DFT results

Ti4RuAu (#123), uniaxially strained by +2.4% along [001] / PBEsol / density of states within about 0.2 eV of the Fermi level 0.590 states/eV per atom / uniaxial stress, positive in tension 2.797 GPa
YAB (YAl3B4O12) (#155), pressure: 12 GPa / HSE06+BSE / binding energy of the lowest direct exciton 1.404 eV / energy of the lowest bright exciton 6.518 eV / refractive index at 589 nm with excitons 1.822; vs experiment: YAl3B4O12 (R32) at ambient pressure: refractive index = 1.6869 (at 1064 nm, along c)
InMnRh2 (#123) / r2SCAN+SOC / magnetic moment 1.16 μB per atom
La2CoNiCu2Si4 (P4mm), +3% biaxial strain in the (110) plane / r2SCAN (remark: doubtful) / density of states within about 0.2 eV of the Fermi level 0.510 states/eV per atom
Cs2La2TeSe3 (P3m1), +2% biaxial strain in the (11-20) plane / PBE0 / computed smallest direct gap 3.433 eV
1:2 ordered perovskite Ba3MgTa2O9 / mBJ / electron effective mass 0.85 electron masses
C3Si5 (Pmm2) / r2SCAN / density 2.825 g/cm³ / mean distance to the nearest neighbour 1.954 Å / lattice constant a 3.199 Å / lattice constant b 3.344 Å / lattice constant c 9.695 Å / mean distance from the C site to its 4 nearest neighbours 1.912 Å
Ga3Al3P2Sb4 (#8) / r2SCAN / formation energy -0.31 eV per atom
Hf5Mo2 (#139) / HISS / density of states within about 0.2 eV of the Fermi level 0.874 states/eV per atom
Pt2VS6 (#12) / rVV10 / density 5.862 g/cm³ / mean distance to the nearest neighbour 2.418 Å / lattice constant a 11.38 Å / lattice constant b 3.514 Å / lattice constant c 9.905 Å / β of the conventional cell 115.0 °
MgNi2Ga (Fm-3m), on the lattice of MgPd2Ga / PBEsol+DMFT / largest lasting moment of a d shell in the paramagnet 0.121 μB / largest instantaneous moment of a d shell 0.952 μB / mass enhancement of the quasiparticles 1.483
Au4Pd4Ge (#139) / PBEsol / lowest optical phonon at the zone centre (negative if imaginary) 71.06 cm⁻¹
Pb7SiC4 (#156), pressure: 4 GPa / r2SCAN+rVV10 / density of states within about 0.4 eV of the Fermi level 0.292 states/eV per atom
TiMo4 (#12) / TM / density of states within about 0.2 eV of the Fermi level 0.622 states/eV per atom
C4H6O2 (#14) / r2SCAN+D3(BJ)-ATM / volume 9.0 Å³ per atom
NbZrW2C4 (#10) / r2SCAN / density of states within about 0.2 eV of the Fermi level 0.338 states/eV per atom / shear modulus (Hill average) 212.7 GPa / Young's modulus (Hill average) 523.7 GPa / Poisson's ratio (Hill average) 0.231 / longitudinal speed of sound in a polycrystal 7.372 km/s / transverse speed of sound in a polycrystal 4.359 km/s
ordered Hg0.25Zn0.75S0.75Se0.25 (#156) / PBEsol / shear modulus (Hill average) 26.02 GPa / Young's modulus (Hill average) 69.23 GPa / elastic constant C11 100.7 GPa / elastic constant C12 49.80 GPa / elastic constant C13 45.41 GPa / elastic constant C33 133.6 GPa
RbAmO2F2 (R-3m), +0.75% biaxial strain in the (11-20) plane / PBEsol / volume 17.2 Å³ per atom
Ni3Fe (#59) / r2SCAN / magnetic moment 1.27 μB per atom; vs experiment: Ni3Fe (Pm-3m): saturation moment per atom = 1.183 μB (magnetic induction)
CrMn2AlB4 (Pmmm) / LDA / computed band gap 0.00 eV
CsLiInBi (#160) / HSE06 / electron effective mass 0.23 electron masses
Cd2HgSe2Te (#156) / PBEsol / elastic constant C44 12.41 GPa / Poisson's ratio (Hill average) 0.365 / longitudinal speed of sound in a polycrystal 3.212 km/s / transverse speed of sound in a polycrystal 1.481 km/s / elastic Debye temperature 159.3 K
MgNiC2O6 (R-3) / r2SCAN / elastic constant C44 64.92 GPa / largest spin moment on one atom 1.699 μB / Poisson's ratio (Hill average) 0.261 / longitudinal speed of sound in a polycrystal 7.941 km/s / transverse speed of sound in a polycrystal 4.518 km/s / elastic Debye temperature 716.9 K
ordered In0.5Al0.5Sb (#186), lattice fixed to that of GaAlSb2 / LDA / density of states within about 0.2 eV of the Fermi level 0.366 states/eV per atom
Ca4PdO6 (#167) / HSE06@PBE / computed smallest direct gap 3.638 eV
LaCrCl2F4 (#139), magnetic ordering: ferromagnetic / PBEsol / magnetic moment 0.38 μB per atom
CdGeO3 (#167) / PBE0 / computed band gap 3.56 eV
InGa5P6 (#25) / PBEsol (remark: doubtful) / electron effective mass 0.19 electron masses
U2Ta (#191) / PET-MAD-S 1.6 (machine-learned potential) / bulk modulus 112 GPa
Nb3TiB2Sn2 (#156) / PET-OMAD-S (machine-learned potential) / elastic constant C44 99.39 GPa / Poisson's ratio (Hill average) 0.263 / longitudinal speed of sound in a polycrystal 5.587 km/s / transverse speed of sound in a polycrystal 3.171 km/s / elastic Debye temperature 416.3 K
BiTeS (C2/m), +2% biaxial strain in the (001) plane / PET-OMAD-S (machine-learned potential) / volume 30.7 Å³ per atom
Mn4CoIr3 (#139) / r2SCAN / magnetic moment 2.01 μB per atom